PbZn5S6 (P3m1) | LDA (VWN) | CBM effective mass 0.80 m_0
body-centered cubic titanium | DFT (LDA) | V/N 15.8 Å3/atom [observed: volume 17.68 Å³/atom (298 K, diffraction)]
Ta2Ru3Ni3 (Pmmm) | LAK | formation enthalpy -0.26 eV atom⁻¹
W2Ti (Fmmm) | DFT-PBE | ρ_calc 14.22 g/cm3 | average nearest-neighbor distance 2.740 angstrom | lattice constant a 3.172 angstrom | lattice parameter b 4.531 angstrom | lattice parameter c 13.51 angstrom | avg. NN distance at the Ti site (8 neighbors) 2.766 angstrom
RbH8InN4 (P4/n), -1.5% biaxial strain in the (001) plane | DFT-PBEsol | εzz (z normal to the (001) plane) 1.206 %
TiW2Ta2 (Cm), -1.2% uniaxial strain along [001] | DFT-PBE | density of states N(E) averaged over approximately EF ± 0.2 eV 1.100 states/eV per atom | energy difference ΔE with respect to the unstrained lattice 1.708 meV/atom | tension-positive uniaxial stress -2.585 GPa
Ca4ZnO5 (I4/mmm), +0.8% uniaxial strain along [001] | PET-OMat-S (machine-learned potential) | V/N 13.5 Å3/atom
platinum disulfide, two-dimensional structure, +2.4% biaxial strain in its plane | DFT-PBE | computed smallest direct gap 1.698 eV